{"compound": "K6O2Te", "space_group": "P-31m", "method": "HSE06", "volume [Å³ per atom]": 34.7}
{"compound": "RuLa2Se", "space_group": "R-3m", "method": "PBEsol", "volume [Å³ per atom]": 26.6}
{"compound": "Hg4CdMgTe6", "space_group": "P3m1", "system": "+0.5% biaxial strain in the (0001) plane", "method": "HSE06", "volume [Å³ per atom]": 35.3}
{"compound": "IrTi3TaHf", "space_group": "R3m", "method": "vdW-DF3-opt2", "volume [Å³ per atom]": 17.0}
{"compound": "CrSi2", "space_group": "Fddd", "system": "+3% biaxial strain in the (001) plane", "lab value": "unstrained CrSi2 (P6422): volume = 12.02 Å³/atom (diffraction)", "method": "HSE06", "volume [Å³ per atom]": 11.8}
{"compound": "CdGa4Bi4Se", "space_group": "R3m", "method": "PBEsol", "volume [Å³ per atom]": 31.0}
{"compound": "ordered Cd0.75Zn0.25S0.5Se0.5", "space_group": "P3m1", "method": "PBEsol", "volume [Å³ per atom]": 24.9}
{"compound": "2H-WS2", "space_group": "P63/mmc", "lab value": "volume = 17.68 Å³/atom (diffraction)", "method": "MACE-MPA-0+D3(BJ) (machine-learned potential)", "volume [Å³ per atom]": 17.9}